Within PBEsol, monoclinic FeRuS4 in #10 is found to have a formation energy per atom of -0.66 eV atom⁻¹.

A sheet of GdLaBr6 was studied in PBE, where its calculated band gap E_g equals 2.42 eV.

cubic ordered PbHf0.5Ti0.5O3 in #225 was studied in r2SCAN, where its a-axis lattice constant equals 8.052 angstrom, its density equals 9.373 g/cm^3 and its average nearest-neighbor distance ⟨d_NN⟩ equals 2.150 angstrom.

Within LDA, trigonal MoN3Ti2 in #164 (remark: doubtful: it includes the strain energy of another functional's geometry) is found to have a formation energy per atom of -1.62 eV atom⁻¹.

monoclinic Cd2MnTe4Zn in #8 (uniaxial ε_[100] = +3%, ε_⊥ = 0) was studied in PBEsol, where its maximum local spin moment equals 4.231 Bohr magnetons and its uniaxial stress (+ tensile, − compressive) equals 2.028 GPa.

tetragonal Bi2O2Se in #139 (-4.5% uniaxial deformation along [001]) was studied in PBEsol, where its lowest zone-center optical phonon frequency (negative if imaginary) equals 58.52 cm⁻¹.

Within PBEsol, monoclinic HfN7V2Zr4 in #8 (-2% equibiaxial strain in (001)) is found to have a calculated band gap E_g of 0.00 eV.

trigonal Co7Ir3 in #156 was studied in PBEsol, where its V/N equals 11.8 Å3/atom.

GeSi4 in R-3m was studied in LDA, where its formation energy per atom equals 0.01 eV atom⁻¹.

tetragonal As2BaCoMn in #119 was studied in LDA, where its density of states within about 0.2 eV of the Fermi energy equals 0.606 states/eV per atom and its maximum local spin moment equals 0.000 Bohr magnetons.

S in P3121 was studied in LDA (remark: doubtful: it relaxed to a cell whose proportions differ from the given one's by over 8%), where its V/N equals 20.7 Å3/atom. In experiments on S (Fddd), the volume is 26.15 Å³/atom (293 K, diffraction).

Within PBE, monoclinic ordered Sn0.5Ge2Si0.5N4 in #12 (-1.2% equibiaxial strain in (010)) is found to have a longest Sn–X distance (X = first-shell neighbor) of 2.107 angstrom and an out-of-plane strain normal to (010) of 0.561 %.

wurtzite CdSe (+1% uniaxial deformation along [0001]) was studied in WC, where its calculated band gap E_g equals 0.47 eV. Experiment gives unstrained CdSe (P63mc) a band gap of 1.7 eV (300 K).

Within PBE, monoclinic ordered Hf0.25Zr0.25Ti0.5O2 in #6 (under biaxial strain of +1.6% in the (001) plane, other dimensions fixed) is found to have an energy difference ΔE with respect to the unstrained lattice of 6.951 meV/atom and an average in-plane stress (tensile positive) of 3.840 GPa.

Within PET-OMat-S (machine-learned potential), monoclinic O8SiTi3 in #12 is found to have a V/N of 10.0 Å3/atom.

Within PBE0@PBE, MgZnGa4O8 in F-43m is found to have a calculated band gap E_g of 5.38 eV. Experimentally, Zn0.5Mg0.5Ga2O4 (alloy, spinel, Fd-3m) has an optical gap of 4.75 eV (single crystal, pseudo-direct, optical absorption).